Simulation summary

compound & symmetry & theory & result & experiment \\
\hline
orthorhombic YF3 & Pnma & revTPSS & length of lattice vector a 6.403 Å; lattice parameter b 6.893 Å; c-axis lattice parameter 4.386 Å & a = 6.367, b = 6.858, c = 4.393 Å (orthorhombic beta-YF3 type, 293 K, Pnma setting, X-ray diffraction, on the paper's own axes) \\
Heusler GaTiNi2 & #225 & rVV10 & length of lattice vector a 5.918 Å & a = 5.88 Å (diffraction) \\
trigonal Bi4GeTe7 & #164 & SCAN & length of lattice vector a 4.365 Å; c-axis lattice parameter 24.441 Å & a = 4.36, c = 23.92 Å (powder XRD) \\
orthorhombic GaYBa2Te5 & #36 & rev-vdW-DF2 & length of lattice vector a 4.481 Å; lattice parameter b 20.131 Å; c-axis lattice parameter 14.024 Å & a = 4.441, b = 20.035, c = 14.053 Å (153 K, diffraction, on the paper's own axes) \\
danburite (CaSi2B2O8) & - & r2SCANh & length of lattice vector a 8.024 Å; lattice parameter b 7.719 Å; c-axis lattice parameter 8.753 Å & a = 8.037, b = 7.722, c = 8.757 Å (298 K, diffraction, on the paper's own axes) \\
NbS2Cl2 & C2/m & HSEsol & length of lattice vector a 6.216 Å; lattice parameter b 10.976 Å; c-axis lattice parameter 7.210 Å; ∠(a, c) 110.16 ° & a = 6.278, b = 11.091, c = 6.693 Å (crystal structure determination, on the paper's own axes) \\
orthorhombic NiYC2 & #38 & BEEF-vdW & length of lattice vector a 3.602 Å; lattice parameter b 4.527 Å; c-axis lattice parameter 6.053 Å & a = 3.572, b = 4.507, c = 6.032 Å (single crystal, 320 K, single-crystal X-ray diffraction, on the paper's own axes) \\
CaC2-type gadolinium dicarbide & - & LAK & length of lattice vector a 3.769 Å; c-axis lattice parameter 6.315 Å & a = 3.718, c = 6.275 Å (diffraction) \\